Computed values

crystal	symmetry	case	measured	functional	volume [Å³/atom]
CuMgFeRuO₆	P1	-	-	r2SCAN meta-GGA	10
DyZr₃N₂	Pmma	-	-	r2SCAN meta-GGA	17
β-vanadium(V) oxide	P2₁/m	-	V2O5 (Pmmn): volume = 12.91 Å³/atom (diffraction)	r2SCAN+U	12
Co₇Pt₂B	Cmcm	-	-	r2SCAN meta-GGA	11
FeSn₂Sb	I4₁/acd	-	-	r2SCAN meta-GGA	23
Cu₂MoO₃	P2₁/m	NM calculation	-	r2SCAN meta-GGA	13
Nb6Mn6ZnGaSi4	P3	-	-	r2SCAN meta-GGA	15
CoNi₂Ge₂	Pbcm	-	-	r2SCAN meta-GGA	12
MoC	I41md	-	-	r2SCAN meta-GGA	10
Hg₂Te	Imm2	-	-	r2SCAN+rVV10	33
FeSbO4	P-421m	-	-	r2SCAN+U	11
V2NiCu	P21/m	-	-	r2SCAN meta-GGA	12